With r2SCAN, we obtain for VCoGe in Pnma (+2% biaxial strain in the (100) plane, other dimensions held) a nearest-neighbor distance averaged over all atoms of 2.411 angstrom, a shortest Ge nearest-neighbour distance of 2.333 angstrom and a maximum first-shell bond length around germanium of 2.634 angstrom. With PBEsol, we obtain for YBrClI in P-1 a formation energy from the elements of -2.01 eV/atom. With optB88-vdW, we obtain for tetragonal Mo8Pd in I4/mmm, No. 139 a density of electronic states g(E) within roughly 0.2 eV on either side of the Fermi level of 0.975 states/eV per atom. With GAM, we obtain for tetragonal AgLiCdSiS4 in I-4, No. 82 a V/N of 22.6 Å³ per atom. With r2SCAN, we obtain for MgSc3Pt2 in P4/mmm a V/N of 19.3 Å³ per atom. Calculations on C2H7N3O2 in P-1 (at 2 GPa) with PET-OMat-S+D3(BJ) (machine-learned potential) yield a V/N of 7.3 Å³ per atom. When C2H7N3O2 (P-1) at ambient pressure is measured, the volume is 7.98 Å³/atom (293 K, diffraction). Calculations on tetragonal Sc2CrAu9 in P4/mmm, No. 123 with PET-OMat-S (machine-learned potential) yield a formation energy from the elements of -0.32 eV/atom. Calculations on Ti2CoN2 in I4/mmm with PBEsol yield a V/N of 9.7 Å³ per atom. With EAM (force field), we obtain for rhombohedral Fe3Ni in R-3m, No. 166 a V/N of 11.6 Å³ per atom. With r2SCAN, we obtain for BaCa3Mg4P4H4 in I4mm an isotropic shear modulus μ (Hill approximation) of 28.33 GPa, an isotropic Young's modulus in the Voigt–Reuss–Hill (VRH) scheme of 70.40 GPa, a stiffness matrix element C11 of 99.12 GPa, a stiffness matrix element C12 of 32.51 GPa and a stiffness matrix element C13 of 27.81 GPa. With HSE06, we obtain for rhombohedral RbSmO2 in R-3m, No. 166 (under uniaxial strain of +1.5% in the [0001] direction) a magnetization M of 1.25 μ_B/atom. Calculations on monoclinic SbGa3Se4Te2 in Cm, No. 8 (under uniaxial strain of -0.8% in the [100] direction) with GW (G₀W₀@PBEsol) yield a calculated bandgap energy of 1.35 eV.